Crystal  Space group  System  Functional  Remark  Result  experimental value
Ge2Si3  C2/m  (001) surface, 16.1 Å film, hydrogen-capped  LDA  -  ionisation energy 4.76 eV  -
B2PN  P-4m2  neutral phosphorus on the nitrogen site (PN), cell size N_atoms = 32  HSE06@PBE  -  computed largest gap near EF 1.464 eV; computed E_LUMO − E_HOMO 1.464 eV  -
Ga2CS  R3m  germanium substituting for gallium (GeGa) (3-fold site), 1 out of 14  PBEsol  doubtful  length of lattice vector a 3.451 Å; average of the 3 shortest interatomic distances from the doping site 1.985 Å  -
MnSe  Fm-3m  (001) surface, 5.1 Å film  LDA  -  vacuum work function 4.63 eV  -
Ga8P5N3  I-4m2  -  PBEsol+D3(BJ)  doubtful: it includes the strain energy of another functional's geometry  energy relative to the composition-weighted average of GaN and GaP in their F-43m forms 214.3 meV per atom  -
beta-GaSe  P63/mmc  Si substituting for Ga, 1 in 16  LDA  doubtful: it includes the strain energy of another functional's geometry  substitutional energy 1.50 eV  -
Os2ThSi2  I4/mmm  -  r2SCAN  -  length of lattice vector a 4.225 Å; lattice parameter c 9.758 Å  a = 4.19 Å
In4TeSeS2  Pm  -  r2SCAN+D3(BJ)  -  length of lattice vector a 6.954 Å; b 4.027 Å; lattice parameter c 8.782 Å; volumetric mass density 5.112 g/cc; mean nearest-neighbor separation 2.614 Å; angle β between the conventional lattice vectors a and c 105.4 degrees  -
matlockite-type BaFCl  -  sulfur substituting for chlorine (SCl), 1 out of 8  PBEsol  -  total magnetic moment per cell 1 μ_B; maximum site-projected spin moment 0.455 μ_B  -
Ti2PtNiSi2  P21/m  (010) surface, 3.7 Å film  PBE  -  DOS within ~0.2 eV of EF 0.740 states/eV per atom  -
Pt3PdS4  Fmmm  -  r2SCAN+rVV10  -  computed largest gap near EF 0.368 eV; computed E_LUMO − E_HOMO 0.368 eV  -
TiZrHf2O8  C222  -  PBE0  -  computed Eg 5.31 eV  -
zinc-blende gallium nitride(110) slab  F-43m  4.8 Å thick layer  LAK  doubtful: it includes the strain energy of another functional's geometry  surface formation energy 2.01 J/m2  -
Al4ZnMgO8  F-43m  -  PBEsol  -  volumetric mass density 4.067 g/cc; mean nearest-neighbor separation 1.923 Å; length of lattice vector a 8.102 Å; average distance d_avg from Zn to the 4 nearest atoms 1.951 Å; average distance d_avg from Mg to the 4 nearest atoms 1.944 Å  -
SnAg2BaSe4(010) slab  I222  11.1 Å thick layer  AM05  -  ionisation energy 4.95 eV  -
graphite (carbon)  P6_3/mmc  neutral carbon vacancy (VC) (site 1 of 2), biaxially strained by +3% in the (0001) plane, supercell of 48 atoms, pure-element chemical potentials  rVV10  doubtful: the cell's symmetry or starting geometry may have kept it from a lower structure  E_f 7.83 eV  -
Mg2AsI(11-20) slab  R3m  6.7 Å thick layer  HSE06@PBE  -  ionisation energy 5.38 eV  -
H2Al2SO3  -  neutral sulfur vacancy defect (VS) in a sheet, cell size N_atoms = 32  PBE+D3(BJ)  doubtful  ionisation energy 4.26 eV  -
NiCo  R-3m  -  PET-OMat-S (machine-learned potential)  -  average volume per atom 10.8 A^3/atom  -
Fe2PtNi  Pmmm  (110) surface, 8.5 Å film  PBEsol  -  total magnetic moment per atom 1.66 μ_B/atom  -
Ti2TaNbRu4  R-3m  W substituting for Nb, 1 in 4  r2SCAN  -  substitutional energy 1.32 eV  -
AlB2N2P(100) slab  Imm2  4.0 Å thick layer  PBE+D3  -  vacuum work function 4.76 eV  -
Al6NbTa  P4/mmm  tungsten substituting for niobium (WNb), 1 out of 4  PBE  -  DOS within ~0.4 eV of EF 0.176 states/eV per atom  -
BeZn2S2Te  Imm2  (010) surface, 5.9 Å film  HSE06@PBE  -  ionisation energy 5.39 eV  -